Calculated properties

Pd (Fm3̄m) (external pressure of 4 GPa) was studied in GFN1-xTB (tight binding), where its V/N equals 15.4 Å3/atom. In the lab, Pd (Fm-3m) at ambient pressure shows a volume of 14.71 Å³/atom (diffraction).
Within r²SCAN, beta-Sn (external pressure of 4.5 GPa) (remark: without LO-TO splitting) is found to have a highest phonon wavenumber at q = 0 (without LO–TO splitting) of 147 cm^-1. Experiment gives Sn (β-Sn, I41/amd) a highest zone-centre phonon of 126.6 cm⁻¹ (Γ5 mode, zero-pressure value of fit to pressure data, Raman spectroscopy).
alpha-GeTe (R3m) (+3% biaxial strain in the (11-20) plane, other dimensions held) was studied in GGA-PBEsol (remark: without LO-TO splitting), where its highest phonon wavenumber at q = 0 (without LO–TO splitting) equals 132 cm^-1. As measured, unstrained GeTe (rhombohedral, R3m) has a highest zone-centre phonon of 122 cm⁻¹ (A1 mode, Raman).
Cu₃Sn (P6₃/mmc) (fixed Ni₃Sn cell) was studied in GGA-PBEsol, where its electrical resistivity at 300 K equals 4.3 micro-ohm cm. Experimentally, unstrained Cu3Sn (Cmcm) has a resistivity of 8.93 μΩ cm (polycrystal, 295 K, van der Pauw).
Within Stillinger-Weber (force field), ZnTe (F4̄3m) ((001) plane strained biaxially by -0.5%) is found to have a V/N of 28.3 Å3/atom. Measurements on unstrained ZnTe (F-43m) find a volume of 28.22 Å³/atom (diffraction).
Within GGA-PBEsol, ZrOs (Pm-3m) is found to have an electrical resistivity at 300 K of 4.1 micro-ohm cm.
Within PW91, zinc-blende ZnS (F4̄3m) (external pressure of 3 GPa) is found to have a reciprocal of the direction-averaged inverse hole effective mass of 0.372 m0. In the lab, ZnS (zincblende, F-43m) at ambient pressure shows a hole mass of 0.59 m_e (300 K).
Al4AsP3 (P-4m2) was studied in GGA-PBEsol, where its elastic constant C13 equals 63.22 GPa, its elastic constant C33 equals 122.2 GPa, its elastic constant C44 equals 57.37 GPa, its ν (Hill average) equals 0.274, its HV (empirical estimate) equals 6.667 GPa and its longitudinal sound speed in the polycrystalline material equals 7.227 km s⁻¹.
Within GGA-PBEsol, SnSi2 (P3m1) (remark: doubtful: the gap is so narrow that the bands may be crossed or inverted) is found to have a computed minimum direct energy gap of 0.087 eV.
B2NP (I-42d) (+1.5% biaxial strain in the (110) plane, other dimensions held) was studied in GLLB-SC, where its reciprocal of the direction-averaged inverse hole effective mass equals 0.936 m0.
CsAu (Pm3̄m) ((110) plane strained biaxially by +1.6%) was studied in GGA-PBEsol, where its bulk modulus B0 equals 13 GPa.
Within GGA-PBE, Mg6Bi3Sb (Cm) is found to have a Mg₃Sb₂–Mg₃Bi₂ mixing energy (P3̄m1 endmembers as reference) of 2.025 meV atom⁻¹.